Simulation summary

GGA-PBEsol predicts that the In$_{2}$GaP$_{3}$ (11$\bar{2}$0) surface in P3m1, trigonal (thickness t = 8.1 Å) has an average nearest-neighbor distance of 2.427 angstrom, a film thickness (nucleus to nucleus) of 6.790 angstrom and a minimum atomic pair distance r$_{min}$ of 2.321 angstrom.

GGA-PBEsol predicts that a neutral hydrogen interstitial (H$_{\mathrm{i}}$) in SiO$_{2}$ in P1, triclinic (24-atom simulation cell, Si-rich chemical potentials) has a ΔE$_{f}$ of 2.3 eV.

HSE06@PBE gives the (010) surface of SnGeN2 in Ima2 (3.8 Å film) an ionization potential (IP) of 5.5 eV.

GGA-PBEsol gives the (11-20) surface of Si2CGe in P3m1 (5.1 Å film) an E$_{vac}$ − E$_{F}$ of 5.0 eV.

GGA-PBEsol gives the (100) surface of Nb2WRuN3 in Imm2 (10.5 Å film) an E$_{vac}$ − E$_{F}$ of 3.8 eV.

r²SCAN+rVV10 gives the Pb$_{2}$SnSe$_{3}$ (11$\bar{2}$0) surface in P$\bar{3}$m1, trigonal (thickness t = 6.4 Å) an E$_{vac}$ − E$_{F}$ of 4.1 eV.

r²SCAN gives F substituting for O (site 2 of 6) in CuZnO2 in P3m1 (1 in 18) a substitution energy E$_{sub}$ of -1.5 eV.

HSE gives a two-dimensional structure of BiScSTe$_{2}$ in R3m, rhombohedral (2 layers thick) a calculated smallest direct gap of 0.331 eV.

GGA-PBE gives a two-dimensional structure of VSe$_{2}$ in P$\bar{3}$m1, trigonal (1-layer) (remark: doubtful) a magnetic moment of 0.2 μB/atom.

DFT-LDA predicts that GaAl5AsP5 in Pmm2 has a ΔE$_{f}$ of -0.6 eV/atom.

HSE06@PBE gives a neutral antimony antisite on the arsenic site (Sb$_{\mathrm{As}}$) in RuSbAs in Pmn2$_{1}$, orthorhombic ((010) biaxial strain ε = -1% (indexed on the ordered crystal's axes), 24 atoms per cell) a calculated largest energy gap near the Fermi level of 0.532 eV and a calculated energy gap between occupied and unoccupied states of 0.532 eV.

Experimentally, Na4B2O5 (C2/c) has a volume of 11.42 Å³/atom (diffraction). GGA-PBE predicts that Na4B2O5 in C2/c has a mean atomic volume of 12 Å3/atom.

GGA-PBEsol gives the (010) surface of In2Ga2As3Sb in Cm (8.5 Å film) an average nearest-neighbor distance of 2.525 angstrom, a film thickness (nucleus to nucleus) of 7.428 angstrom and a minimum atomic pair distance r$_{min}$ of 2.442 angstrom.

GGA-PBE predicts that the ScInN$_{2}$ (11$\bar{2}$0) surface in R$\bar{3}$m, rhombohedral (thickness t = 9.9 Å) has an EA of 3.8 eV.

GGA-PBE gives the Hg$_{3}$Zn$_{2}$SeTe$_{4}$ (010) surface in Cm, monoclinic (thickness t = 9.0 Å) a calculated smallest direct gap of 0.876 eV.

PET-MAD-S 1.6 (machine-learned potential) gives the (100) surface of RuP in Pnma (11.0 Å film) a surface energy γ of 2.3 J/m^2.

r²SCAN+SOC predicts that the LaAg$_{2}$ (110) surface in Imma, orthorhombic (thickness t = 4.0 Å) has an E$_{vac}$ − E$_{F}$ of 3.0 eV.

HSE predicts that the AlBN$_{2}$ (11$\bar{2}$0) surface in P3m1, trigonal (thickness t = 7.1 Å) has an ionization potential (IP) of 5.6 eV.

PET-OMat-S (machine-learned potential) predicts that the (001) surface of VO2(B) in C2/m (18.5 Å film) has a surface energy γ of 0.6 J/m^2.

SevenNet-l3i5 (machine-learned potential) predicts that LaSiGeTaO8 in I-4m2 has a bulk modulus K of 151 GPa.

GGA-PBE gives a neutral gallium vacancy (V$_{\mathrm{Ga}}$) (next to 4 As) in GaInAsSb in P3m1, trigonal (supercell size: 36 atoms) (remark: doubtful: the moment doesn't fit the electron count, so bands are partly filled on this k-mesh) a calculated energy gap between occupied and unoccupied states of 0.000 eV.

PBE+D3(BJ) gives a neutral oxygen interstitial (O$_{\mathrm{i}}$) in TaMoS$_{2}$Te$_{2}$ in P$\bar{6}$m2, hexagonal (supercell size: 24 atoms) a maximum displacement of a host atom from its unrelaxed position of 0.711 angstrom.

PW91 gives a sheet of HfSSe in P3m1 (2 layers) (remark: doubtful) an ionization potential (IP) of 5.8 eV.

GGA-PBEsol predicts that Ti in Fm-3m has a density of states within about 0.2 eV of the Fermi energy of 1.647 states/eV per atom and a Fermi velocity averaged over the Fermi surface of 3.561 10⁵ m/s.